Q: What does first-order quasi-harmonic phonons in HSE06 (with r2SCAN's k-mesh correction) give for delafossite CuAlO₂ (#166)?
A: The HSE06 volume at room temperature including vibrational effects is 10.08 Å³ per atom and the fraction of the positive contribution to thermal expansion canceled by modes with negative Grüneisen parameters at room temperature (HSE06) is 0.00 %.
Measurements on it find a volume of 10.04 Å³/atom (diffraction).

Task: estimate the first-order quasi-harmonic phonons in HSE06 (with r2SCAN's k-mesh correction) result for orthorhombic ZnBe₂S₃ (#44).
Answer: HSE06 volume at room temperature including vibrational effects 16.18 Å³ per atom and fraction of the positive contribution to thermal expansion canceled by modes with negative Grüneisen parameters at room temperature (HSE06) 2 %